Calculated properties

Calculations on RbNaTa2O6 in C2/m with at 0 K, the Pockels tensor yield a maximum clamped Pockels coefficient r^S of 0.00 pm/V, a maximum clamped n³r/ε (ε along the applied field) of 0.00 pm/V and a constant-strain EO figure of merit n³r in the most favorable direction of 0.0 pm/V. Calculations on LiV<sub>2</sub>WO<sub>6</sub> in R3, no. 146 with DFT (r2SCAN) yield a maximum atomic magnetic moment μ<sub>max</sub> of 1.68 Bohr magnetons and a magnetic polarization J of 0.00 T. With r2SCAN+rVV10, we obtain for LiGaGeSe<sub>4</sub> in I-4, no. 82 a volume of 24.1 A^3/atom. Calculations on Tl<sub>2</sub>HgS<sub>2</sub> in P2<sub>1</sub>/c, no. 14 (spin-unpolarized) with r2SCAN+rVV10 yield a formation energy of -0.32 eV atom⁻¹. Calculations on Mg<sub>3</sub>ZrN<sub>3</sub>F in Pmmm, no. 47 (temperature: 300) with Boltzmann equation in PET-MAD, on a structure that the potential relaxed and DFT didn't yield an isotropic average of the lattice thermal conductivity κ<sub>l</sub> at 300 K from MLP-based BTE calculations of 7.48 W/m-K, a MLIP-BTE lattice thermal conductivity κ<sub>L</sub> in the best-conducting direction at 300 K of 9.14 W/m-K, a smallest eigenvalue of κ<sub>lat</sub> (ML potential, phonon BTE, T = 300 K) of 6.18 W/m-K, a κ<sub>L</sub>,max/κ<sub>L</sub>,min at 300 K (MLIP, BTE) of 1.48, an isotopically pure mean κ<sub>L</sub> at 300 K (MLIP, BTE) of 7.67 W/m-K and a MLIP-BTE average phonon linewidth normalized by frequency at 300 K of 4.7 %. Calculations on tin(II) chloride phosphate (Sn<sub>2</sub>(PO<sub>4</sub>)Cl) in Ama2, no. 40 with DFT (r2SCAN) yield a volume of 17.9 A^3/atom. In experiments on Sn2(PO4)Cl (Ama2), the volume is 17.37 Å³/atom (diffraction). With hybrid DFT (HSE06), we obtain for HgGaAsS in R3m, no. 160 a theoretical E<sub>gap</sub> of 0.82 eV. With r2SCAN, from the optical spectrum, we obtain for Zr3Cu4Si4 in Immm a free-carrier plasma energy of 3.44 eV. Calculations on Na<sub>4</sub>AgPbBi<sub>2</sub> in Pm, no. 6 with r2SCAN+rVV10 yield a total magnetic moment per atom of 0.00 Bohr magnetons per atom. With DFT (r2SCAN), we obtain for Cs<sub>2</sub>NbO<sub>3</sub>F in Cm, no. 8 a theoretical E<sub>gap</sub> of 3.00 eV. Calculations on BaIn<sub>2</sub>P<sub>2</sub> in P6<sub>3</sub>/mmc, no. 194 with DFT (r2SCAN) yield a total magnetic moment per atom of 0.00 Bohr magnetons per atom. With DFT (PBEsol), we obtain for LiAl<sub>2</sub> in I4/mmm, no. 139 a total magnetic moment per atom of 0.00 Bohr magnetons per atom. With a learned potential, harmonic, on a structure that the potential relaxed and DFT didn't, we obtain for rock-salt silver bromide in Fm-3m, no. 225 (element: Ag) a wavenumber of the lowest-lying q = 0 optical phonon computed with an ML potential (negative for an unstable mode) of 92 cm-1, a highest zone-centre mode wavenumber from an ML force field neglecting LO/TO splitting of 92 cm-1, a phonon ω<sub>min</sub> over cell-doubling q (ML potential, < 0 if imaginary) of 30 cm-1, a largest imaginary phonon frequency from a machine-learning potential (given as negative, 0 if none) of 0 cm-1, a maximum phonon frequency (machine-learning potential) of 142 cm-1 and an average phonon frequency from a machine-learning interatomic potential of 81 cm-1. In experiments on it, the highest zone-centre phonon is 79 cm⁻¹ (290 K, far-infrared reflection). Calculations on scheelite-type yttrium orthovanadate with DFT (r2SCAN) yield an electron effective mass of 3.79 m_0. With DFT (PBEsol), we obtain for BaFe<sub>2</sub>N<sub>2</sub> in Ibam, no. 72 a total magnetic moment per atom of 0.00 Bohr magnetons per atom. Calculations on SrDyAlO<sub>4</sub> in I4mm, no. 107 with hybrid DFT (HSE06) (remark: 4f levels left out) yield a theoretical E<sub>gap</sub> of 5.32 eV.